r2SCAN meta-GGA run on thallium indium disulfide-III finished: volume = 24.2 A^3/atom [experiment: volume 23.63 Å³/atom (diffraction)]
r2SCAN+rVV10 run on MnC6O2N6H8 (space group C2/m) finished: volume = 10.9 A^3/atom
r2SCAN meta-GGA run on Cs2B12I12 (space group R-3) finished: volume = 32.2 A^3/atom
r2SCAN meta-GGA run on AlPdHf (space group Amm2) finished: volume = 16.8 A^3/atom
optB86b-vdW run on BiSbTe2 (space group P3m1) finished: volume = 34.1 A^3/atom
r2SCAN meta-GGA run on anduoite (ruthenium diarsenide) finished: volume = 16.9 A^3/atom [experiment: volume 16.61 Å³/atom (diffraction)]
r2SCAN meta-GGA run on Ca2Li3SbO6 (space group C2/m) finished: volume = 11.6 A^3/atom
r2SCAN meta-GGA run on sigma-Ta2Al (space group P42/mnm) finished: volume = 17.0 A^3/atom
r2SCAN meta-GGA run on Ga4Ba3O9 (space group P-1) finished: volume = 16.8 A^3/atom
r2SCAN meta-GGA run on GaCo3Fe2 (space group P-3m1) finished: volume = 11.4 A^3/atom
r2SCAN meta-GGA run on ZnCoMg (space group P4122) finished: volume = 14.5 A^3/atom
r2SCAN meta-GGA run on GaCuSeS (space group I212121) finished: volume = 20.1 A^3/atom
r2SCAN meta-GGA run on CsSb2S4 (space group P-1) finished: volume = 29.9 A^3/atom
r2SCAN+rVV10 run on SrPtSn (space group Pnma) finished: volume = 24.1 A^3/atom [experiment: volume 23.97 Å³/atom (diffraction)]
r2SCAN meta-GGA run on ZrRhBi (space group F-43m) finished: volume = 21.9 A^3/atom
revTPSS run on FeCo3 (space group P-6m2) finished: volume = 10.6 A^3/atom